Ca2FeSbO6 in P21/m, at 3 GPa by GGA-PBE (remark: not the ground state) => lattice constant a 5.473 Å, cell parameter along the b axis 7.701 Å, c-axis length 5.622 Å, density ρ 4.958 g cm⁻³, average nearest-neighbour interatomic distance 2.057 Å, shortest Fe–neighbor distance in the first coordination shell 1.976 Å
MgZnCl$_{4}$ in P$\bar{4}$m2, uniaxial strain ε = +2% along [110] by r2SCAN+D3(BJ) => lattice constant a 3.773 Å, density ρ 2.609 g cm⁻³, average nearest-neighbour interatomic distance 2.309 Å, shortest Zn–neighbor distance in the first coordination shell 2.286 Å, distance from zinc to the furthest atom in its first coordination sphere 2.286 Å, ⟨ε$_{⊥}$⟩ -0.939 %
RhAl$_{3}$ in Pm$\bar{3}$m, uniaxial strain ε = +2% along [111] by GGA-PBEsol => lattice constant a 3.861 Å, density ρ 5.307 g cm⁻³, average nearest-neighbour interatomic distance 2.706 Å, shortest Rh–neighbor distance in the first coordination shell 2.706 Å, distance from rhodium to the furthest atom in its first coordination sphere 2.754 Å, ⟨ε$_{⊥}$⟩ -0.655 %
LaCoIn$_{4}$ in Cmcm by GGA-PBE => lattice constant a 4.529 Å, cell parameter along the b axis 17.13 Å, c-axis length 7.238 Å
Ru$_{3}$Ir in P$\bar{3}$m1, biaxial ε$_{∥}$ = -2%, (11$\bar{2}$0) plane by r²SCAN => lattice constant a 2.684 Å, c-axis length 16.88 Å, density ρ 15.37 g cm⁻³, average nearest-neighbour interatomic distance 2.596 Å, shortest Ir–neighbor distance in the first coordination shell 2.629 Å, distance from iridium to the furthest atom in its first coordination sphere 2.753 Å
anatase (TiO$_{2}$) by GGA-PBEsol => lattice constant a 3.766 Å, c-axis length 9.554 Å, density ρ 3.914 g cm⁻³, average nearest-neighbour interatomic distance 1.927 Å; vs observed: a = 3.785, c = 9.513 Å (anatase, powder, diffraction database), density 3.8 g/cm³ (anatase, powder, 298 K)
Mg$_{3}$H$_{4}$O$_{5}$ in P$\bar{3}$m1 by PBE+D3(BJ) => lattice constant a 3.090 Å, c-axis length 11.88 Å, density ρ 2.653 g cm⁻³, average nearest-neighbour interatomic distance 1.344 Å, shortest O–neighbor distance in the first coordination shell 0.969 Å, distance from oxygen to the furthest atom in its first coordination sphere 2.157 Å
tetragonal BaTiO$_{3}$ in P4mm, at p = 8 GPa by GGA-PBEsol => lattice constant a 3.928 Å, c-axis length 3.942 Å, density ρ 6.367 g cm⁻³, average nearest-neighbour interatomic distance 2.098 Å; vs observed: BaTiO3 (perovskite, P4mm) at ambient pressure: density 6 g/cm³ (approximate); BaTiO3 (tetragonal perovskite, P4mm) at ambient pressure: a = 3.996, c = 4.03 Å (polycrystal, XRD)
SrTi$_{2}$SnO$_{6}$ in P4/mmm, at p = 4.5 GPa by r²SCAN => lattice constant a 3.887 Å, c-axis length 7.780 Å, density ρ 5.624 g cm⁻³, average nearest-neighbour interatomic distance 2.103 Å, shortest Sn–neighbor distance in the first coordination shell 2.748 Å, distance from tin to the furthest atom in its first coordination sphere 2.766 Å
Zr$_{9}$Cr$_{4}$Si in P6$_{3}$/mmc by GGA-PBE => lattice constant a 8.558 Å, c-axis length 8.501 Å
perovskite CaRuO$_{3}$, uniaxial strain ε = +1.6% along [100] by GGA-PBEsol => lattice constant a 5.624 Å, cell parameter along the b axis 7.561 Å, c-axis length 5.230 Å, density ρ 5.648 g cm⁻³, average nearest-neighbour interatomic distance 2.039 Å, shortest Ca–neighbor distance in the first coordination shell 2.274 Å; vs observed: CaRuO3 (Pnma): a = 5.534, b = 7.662, c = 5.356 Å (synchrotron powder X-ray diffraction, on the paper's own axes)
Fe$_{4}$VC$_{2}$Si in I4/mcm by GGA-PBE => lattice constant a 5.579 Å, c-axis length 9.889 Å
In$_{2}$Al$_{4}$N$_{5}$P in P3m1, biaxial ε$_{∥}$ = +1%, (0001) plane by GGA-PBEsol => lattice constant a 3.386 Å, c-axis length 16.48 Å, density ρ 4.452 g cm⁻³, average nearest-neighbour interatomic distance 1.960 Å, shortest Al–neighbor distance in the first coordination shell 1.869 Å, distance from aluminum to the furthest atom in its first coordination sphere 2.024 Å
Cd$_{2}$ZnSe$_{3}$ in I$\bar{4}$m2 by r²SCAN => lattice constant a 4.209 Å, c-axis length 18.10 Å, density ρ 5.459 g cm⁻³, average nearest-neighbour interatomic distance 2.564 Å, shortest Se–neighbor distance in the first coordination shell 2.484 Å, distance from selenium to the furthest atom in its first coordination sphere 2.647 Å
Sb$_{2}$AsPO$_{10}$ in C2, uniaxial strain ε = -2.25% along [001] by GGA-PBE => lattice constant a 6.830 Å, cell parameter along the b axis 8.510 Å, c-axis length 7.027 Å, density ρ 4.569 g cm⁻³, average nearest-neighbour interatomic distance 1.717 Å, shortest P–neighbor distance in the first coordination shell 1.553 Å
gamma-Mg$_{2}$SiO$_{4}$ by GGA-PBEsol => lattice constant a 8.077 Å, density ρ 3.547 g cm⁻³, average nearest-neighbour interatomic distance 1.785 Å, shortest O–neighbor distance in the first coordination shell 1.673 Å, distance from oxygen to the furthest atom in its first coordination sphere 1.673 Å; vs observed: a = 8.076 Å (γ (spinel), 300 K, X-ray diffraction), density 3.58 g/cm³ (spinel)